{"compound": "cyanospinel potassium tetracyanomercurate", "method": "r2SCAN+D4", "incompressibility [GPa]": 18}
{"compound": "spinel MnFe2O4", "space_group": "Fd-3m", "measured": "ordered moment = 4.6 μB (spinel, powder, for Mn, 4.2 K, mean over tetrahedral A site, about 81% Mn, rest Fe, neutron diffraction), ordered moment = 4.6 μB (spinel, powder, for Fe, 4.2 K, mean over octahedral B site, mostly Fe, some Mn, neutron diffraction)", "method": "r²SCAN", "site-resolved spin magnetic moment of Mn [μB]": 3.69, "site-resolved spin magnetic moment of Fe [μB]": 3.87}
{"compound": "palmierite-type strontium phosphate", "measured": "volume = 12.76 Å³/atom (300 K, diffraction)", "method": "MS2", "volume per atom [A^3/atom]": 12.8}
{"compound": "orthorhombic gadolinium scandate", "measured": "a = 5.745, b = 7.929, c = 5.481 Å (diffraction, on the paper's own axes)", "method": "r²SCAN", "cell length a [angstrom]": 5.750, "cell parameter along the b axis [angstrom]": 7.944, "c-axis lattice parameter [angstrom]": 5.479}